r²SCAN predicts that Hf2NbC2 (space group C2/c) has a volume of 14.4 Å³ per atom.
r²SCAN0 predicts that orthorhombic Ca25Mg7O32 (space group #69) has a volume of 12.7 Å³ per atom.
r²SCAN+D4 predicts that orthorhombic Y3AlC3 (space group #51) has a volume of 17.8 Å³ per atom.
r²SCAN gives ScMgNi (space group P-62m) a volume of 17.5 Å³ per atom.
r²SCAN+rVV10 gives rhombohedral GaZr4Se8 (space group #166) a volume of 25.6 Å³ per atom.
r²SCAN gives tetragonal CoCu3Al4 (space group #123) a volume of 12.5 Å³ per atom.
r²SCAN gives cubic Al8Sb7N (space group #216) a volume of 26.3 Å³ per atom.
r²SCAN gives La3BiS6 (space group R-3) a volume of 29.8 Å³ per atom.
r²SCAN+U gives Ba3Fe2TiO8 (space group Ama2) a volume of 14.4 Å³ per atom.
r²SCAN gives hexagonal Fe3Ir (space group #194) a volume of 12.6 Å³ per atom.
r²SCAN+rVV10 predicts that hexagonal TbZnGe (space group #194) has a volume of 19.9 Å³ per atom.
r²SCANh predicts that tetragonal Cu16SbP15N32 (space group #82) has a volume of 9.7 Å³ per atom.
rev-vdW-DF2 predicts that rhombohedral GeAs2Se4 (space group #166) has a volume of 22.9 Å³ per atom.
r²SCAN gives delta-MoN (space group #186) a volume of 10.0 Å³ per atom. As measured, it has a volume of 10.01 Å³/atom (diffraction).
r²SCAN gives orthorhombic Sr3GaP3 (space group #64) a volume of 26.8 Å³ per atom. Experiment gives Sr3GaP3 (Cmce) a volume of 26.57 Å³/atom (200 K, diffraction).
r²SCAN gives tetragonal ScC (space group #139) a volume of 14.0 Å³ per atom.